Computed values

1. Mn3Co2NiSi6 [Cmmm, orthorhombic]: DFT (r2SCAN) net magnetic moment μ 0.45 Bohr magnetons per atom
2. Mn2Ge2Se3Te [Pm]: DFT (LDA) net magnetic moment μ 1.21 Bohr magnetons per atom
3. H2MnO2 [C2/m, monoclinic]: r2SCAN+rVV10 net magnetic moment μ 0.00 Bohr magnetons per atom
4. MnNiP [P-62m, hexagonal], +2.4% biaxial strain in the (10-10) plane, other dimensions held: DFT (LDA) net magnetic moment μ 0.82 Bohr magnetons per atom
5. Mn3Ni3SbP2 [P-6, hexagonal]: r2SCAN+rVV10 net magnetic moment μ 1.15 Bohr magnetons per atom
6. Bi2RuFeO6 [R3, rhombohedral], +1.5% uniaxial strain along [0001]: DFT (r2SCAN) net magnetic moment μ 0.41 Bohr magnetons per atom
7. Li2FeTe2 [P-4m2, tetragonal]: DFT (LDA) (remark: not the ground state) net magnetic moment μ 0.80 Bohr magnetons per atom
8. KLaRu2O6 [P4/mmm, tetragonal]: DFT (PBEsol) net magnetic moment μ 0.09 Bohr magnetons per atom
9. Gd3CoGe2 [Pnma, orthorhombic]: PBE+U net magnetic moment μ 3.56 Bohr magnetons per atom
10. Ni5BiAs [Fd-3m, cubic]: DFT (PBE) net magnetic moment μ 0.00 Bohr magnetons per atom
11. VWN2 [R-3m, rhombohedral], on the lattice of TiWN2: PW91 net magnetic moment μ 0.31 Bohr magnetons per atom
12. KGdSn2O6 [P4/mmm, tetragonal]: rSCAN net magnetic moment μ 0.70 Bohr magnetons per atom
13. awaruite (FeNi3): DFT (PBE) net magnetic moment μ 1.18 Bohr magnetons per atom [experiment: saturation moment per atom 1.22 μB (single crystal, 300 K, atomically ordered, volume magnetization)]
14. manganese germanium nitride (MnGeN2) [P3m1, trigonal]: DFT (PBE) (remark: not the ground state; doubtful) net magnetic moment μ 0.60 Bohr magnetons per atom
15. CuHgCl4 [P-4m2]: PBE+D3 (remark: doubtful: the run may have ended in a false, metastable or unconverged electronic or spin state) net magnetic moment μ 0.00 Bohr magnetons per atom
16. Ba2RuTaO6 [P4/mmm, tetragonal]: DFT (PBEsol) net magnetic moment μ 0.09 Bohr magnetons per atom
17. ThCo3 [R-3m], +0.5% biaxial strain in the (0001) plane: optB88-vdW net magnetic moment μ 0.10 Bohr magnetons per atom
18. SrRuO3 [I4/mcm], +2.4% uniaxial strain along [100]: DFT (PBEsol) net magnetic moment μ 0.31 Bohr magnetons per atom [experiment: unstrained SrRuO3 (orthorhombic distorted perovskite (GdFeO3 type), Pnma): saturation moment per atom 0.28 μB (high-field magnetization)]
19. sodium chromite (NaCrO2) [C2/m, monoclinic], -1.5% biaxial strain in the (001) plane: PBE+U net magnetic moment μ 0.00 Bohr magnetons per atom
20. VMoS4 [P-6m2, hexagonal], on the lattice of TaMoS4: PBE+D3(BJ) net magnetic moment μ 0.14 Bohr magnetons per atom
21. Cr2MnP3 [Pm]: DFT (PBE) net magnetic moment μ 0.51 Bohr magnetons per atom
22. Ba2Mn2CoF10 [C2/m, monoclinic]: DFT (r2SCAN) net magnetic moment μ 0.00 Bohr magnetons per atom
23. TmFe2In [Fm-3m, cubic]: DFT (r2SCAN) net magnetic moment μ 1.76 Bohr magnetons per atom
24. Ni4N [Pm-3m], -0.5% biaxial strain in the (110) plane: DFT (LDA) net magnetic moment μ 0.21 Bohr magnetons per atom